Simulation summary

CdZn$_{2}$S$_{2}$Se(11-20) surface [P3m1, no. 156], 5.9 Å film by DFT-r2SCAN → ionization potential 6.11 eV
Pb$_{3}$Sn$_{2}$S$_{4}$Se(11-20) surface [R3m, no. 160], 8.5 Å film by WC → ionization potential 4.41 eV
Hg3AsSe4I [P63mc], sheet, 2 layers by PBE+D3(BJ) (remark: doubtful) → ionization potential 5.29 eV
wurtzite MgO(10-10) surface, 5.7 Å film by DFT-PBEsol → ionization potential 5.62 eV [expt.: MgO (Fm-3m): ionisation energy 6.7 eV (MIES)]
SnO$_{2}$(0001) surface [P3$_{2}$21, no. 154], 10.6 Å film by HSE06@PBE → ionization potential 8.86 eV [expt.: SnO2 (rutile, P42/mnm): ionisation energy 8.5 eV]
GeSi$_{3}$(11-20) surface [R3m, no. 160], 5.8 Å film, hydrogen-capped by DFT-r2SCAN → ionization potential 4.92 eV
Al$_{3}$InP$_{2}$Sb$_{2}$(010) surface [Cm, no. 8], 6.3 Å film by DFT-PBEsol → ionization potential 5.07 eV
Ge2SiC [P3m1], (11-20) surface, 5.3 Å film by DFT-r2SCAN → ionization potential 4.92 eV